Computed values

Task: estimate the r2SCAN meta-GGA result for LiCuFeF4 [P4_122].
Answer: maximum local spin moment 3.710 μB

Task: estimate the DFT-LDA result for a sheet of PtSSe (+1% biaxial strain in its plane).
Answer: conduction band minimum below the vacuum level 4.69 eV

Q: What does MACE-MPA-0 (machine-learned potential) give for NaLiNb2Se6 [R32] (6 GPa)?
A: The atomic volume is 21.8 Å³ per atom.

As measured, NiAs2O6 (P-31m) has an ordered moment of 2.11 μB (for Ni, neutron powder diffraction).
Task: estimate the DFT (PBE) result for NiAs2O6 [P-31m].
Answer: maximum local spin moment 1.649 μB

Q: What does PET-OMat-S (machine-learned potential) give for CsAg3O2 [P-3m1] (biaxial ε∥ = -0.8%, (0001) plane)?
A: The atomic volume is 27.2 Å³ per atom.

Task: estimate the LAK result for AgLi7O4 [Cm] (remark: doubtful).
Answer: hole effective mass mh* harmonically averaged over directions 4.572 m0

Q: What does r2SCAN+D3(BJ) give for ordered WSe0.5Te1.5 [P3m1] (4.5 GPa)?
A: The atomic volume is 22.3 Å³ per atom.

Q: What does DFT (PBE) give for SrCaRu2O6 [I-42m] (+1% biaxial (001) strain at constant perpendicular cell length)?
A: The avg. NN distance rNN is 2.105 Å, the minimum first-shell distance around Ca is 2.432 Å and the longest Ca–X distance (X = first-shell neighbor) is 2.432 Å.

Q: What does revTPSS give for cubic PbZrO3 [Pm-3m] (remark: doubtful: it includes the strain energy of another functional's geometry)?
A: The E_f is -2.46 eV/atom.

Task: estimate the DFT (PBE) result for Li4Cl3Br [Cmmm].
Answer: atomic volume 18.0 Å³ per atom

Task: estimate the rev-vdW-DF2 result for SnReSe4 [P2/m].
Answer: theoretical density 7.394 g/cc, avg. NN distance rNN 2.556 Å, lattice constant a 5.574 Å, cell parameter along the b axis 3.630 Å, cell parameter along the c axis 6.898 Å and lattice angle β of the conventional cell 92.86 °

Q: What does r2SCAN meta-GGA give for a sheet of PbO (on the lattice of SnO)?
A: The conduction band minimum below the vacuum level is 1.56 eV.

Q: What does LAK give for BaPbV2Se6 [P-6m2]?
A: The D(E) averaged from about 0.2 eV below to about 0.2 eV above EF is 0.425 states/eV per atom, the spin polarisation near the Fermi level is 93.11 % and the maximum local spin moment is 1.584 μB.

Task: estimate the PET-MAD-S 1.6 (machine-learned potential) result for Sr2SnTiO6 [I4/m] (biaxial ε∥ = -0.5%, (100) plane).
Answer: atomic volume 12.5 Å³ per atom

Q: What does DFT (PBE) give for CdZnW2O8 [P2] (+3% uniaxial strain along [010])?
A: The theoretical energy band gap is 2.83 eV.

Q: What does PET-OMat-S (machine-learned potential) give for CdZnSeTe [P3m1] (biaxial ε∥ = -0.5%, (0001) plane)?
A: The E_strained − E_unstrained is 0.332 meV atom⁻¹ and the average of the two in-plane principal stresses (tension taken as positive) is -0.356 GPa.

Task: estimate the DFT (PBE) result for LiFeHf2O6 [R3].
Answer: magnetization M 0.50 Bohr magnetons per atom

Q: What does rev-vdW-DF2 give for AsI3 [R-3] (under uniaxial strain of +2% in the [1-100] direction)?
A: The E_strained − E_unstrained is 1.273 meV atom⁻¹ and the axial stress under uniaxial loading (tensile positive) is 0.566 GPa.

As measured, unstrained CdSe (P63mc) has a volume of 28.05 Å³/atom (diffraction).
Q: What does DFT-LDA give for wurtzite CdSe [P63mc] (+1.6% biaxial strain in the (0001) plane)?
A: The atomic volume is 27.4 Å³ per atom.

In experiments on BN (R3m), the highest zone-centre phonon is 1366 cm⁻¹ (rhombohedral, ABC stacking, powder, Raman spectroscopy).
Q: What does vdW-DF-cx give for r-BN [R3m] (remark: without LO-TO splitting)?
A: The ω_max(Γ) is 1387 cm-1.

Q: What does DFT (PBE) give for PtOTe [P3m1]?
A: The lowest ω_opt(Γ) (< 0 if imaginary) is 121.2 cm-1.

Task: estimate the DFT (PBE) result for Ni3Ru [R-3m].
Answer: magnetization M 0.30 Bohr magnetons per atom

Q: What does PBE+D3(BJ) give for YBiTe3 [R3m] (+1.6% biaxial (0001) strain at constant perpendicular cell length)?
A: The avg. NN distance rNN is 3.054 Å, the minimum first-shell distance around Te is 3.009 Å and the longest Te–X distance (X = first-shell neighbor) is 3.342 Å.

Q: What does DFT (PBE) give for LaLuO3 [Pnma]?
A: The atomic volume is 15.0 Å³ per atom.